DFT results

Cs$_{2}$KYCl$_{6}$ (space group Fm$\bar{3}$m)
functional: HSE06@PBE
computed band gap: 6.59 eV

ordered AlP$_{0.25}$As$_{0.375}$Sb$_{0.375}$ (space group P3m1)
functional: LDA
remark: doubtful: it includes the strain energy of another functional's geometry
formation energy: -0.33 eV/atom

CoNi2Pt (space group P2/m), on the lattice of CoNi2Cu
functional: LDA
magnetic moment: 0.72 μB/atom

AgCuS (space group Pnma)
functional: PBEsol
formation energy: -0.12 eV/atom

ordered In$_{0.5}$Ga$_{0.5}$Se, sheet, -1.5% biaxial strain in its plane
functional: rev-vdW-DF2
computed smallest direct gap: 1.565 eV

TiIrCoAl (space group Pmmm)
functional: PBE
density of states within about 0.2 eV of the Fermi level: 0.491 states/eV per atom
mean Fermi velocity: 3.140 10⁵ m/s
spin polarisation near the Fermi level: 45.09 %
largest spin moment on one atom: 0.860 μB

Mg$_{3}$CuO$_{4}$ (space group P2/m)
functional: LDA
magnetic moment: 0.00 μB/atom

TiTaAl6 (space group C2/m), -2% biaxial strain in the (001) plane
functional: optB88-vdW
computed band gap: 0.00 eV

Mg3Zn5O8 (space group Pm), +2% uniaxial strain along [001]
functional: r2SCAN
longest distance from O to its first shell of neighbours: 1.997 Å
mean transverse strain: -0.714 %

Au$_{5}$CuSn$_{2}$ (space group Pmm2)
functional: r2SCAN+rVV10
density of states within about 0.2 eV of the Fermi level: 0.279 states/eV per atom

SnVS4, sheet
functional: HSE06
magnetic moment: 0.16 μB/atom

TaRu$_{2}$Co (space group P4/mmm)
functional: PBE
remark: without LO-TO splitting
highest zone-center phonon: 211 cm-1

Ni$_{6}$MoSi$_{6}$ (space group P6/mmm), +2.4% biaxial strain in the (0001) plane
functional: PBE
remark: without LO-TO splitting
highest zone-center phonon: 462 cm-1

MoSSe (space group P$\bar{6}$m2), P-6m2 order with 5% unlike pairs
functional: PBE+D3(BJ)
computed band gap: 0.42 eV
experiment: MoSSe (Janus 1H monolayer, P3m1): optical gap = 1.75 eV (monolayer, 77 K, photoluminescence)

Cs$_{2}$BaZrS$_{4}$ (space group P$\bar{3}$m1)
functional: WC
density of states within about 0.2 eV of the Fermi level: 1.027 states/eV per atom

ordered CdSe$_{0.5}$Te$_{0.5}$ (space group P3m1), +3% biaxial strain in the (0001) plane, other dimensions held
functional: HSE06
computed band gap: 0.98 eV